L10 TiGa (P4/mmm, no. 123), (001) biaxial strain, ε = +1.6% by SevenNet-0 (machine-learned potential) => lowest zone-centre optic mode frequency (negative when imaginary) 159.0 1/cm
Pb3HgVP4 (P-43m, no. 215), pressure: 8 GPa by rev-vdW-DF2 => cell volume per atom 24.4 Å³/atom
α-PbO2-type titanium dioxide by DFT (LDA) => theoretical bandgap energy 2.59 eV; vs experiment: TiO2 (Pbcn): band gap 3.18 eV (powder, nanostructure, valence-loss EELS and UV-VIS diffuse reflectance)
wurtzite SiGe (P63mc) by GW (G0W0@PBE) => theoretical bandgap energy 0.77 eV; vs experiment: Si0.5Ge0.5 (alloy, amorphous): optical gap 1.45 eV (film, hydrogenated a-Si,Ge:H, about 50 at.% Ge, glow discharge, Tauc plot)